## TaHf2TiSi4 in Pmmm, No. 47
MACE-MPA-0 (machine-learned potential) results
remark: without LO-TO splitting
maximum zone-center phonon frequency (no LO-TO splitting): 370 cm-1

## rock salt titanium carbide in Fm-3m, No. 225
PBE results
remark: without LO-TO splitting
maximum zone-center phonon frequency (no LO-TO splitting): 512 cm-1

## TiMoAl4 in F222
PET-OMat-S (machine-learned potential) results
remark: without LO-TO splitting
maximum zone-center phonon frequency (no LO-TO splitting): 369 cm-1

## sellaite (magnesium fluoride)
WC results
remark: without LO-TO splitting
maximum zone-center phonon frequency (no LO-TO splitting): 510 cm-1
measured: highest zone-centre phonon = 511.2 cm⁻¹ (rutile, single crystal, 300 K, Raman spectroscopy)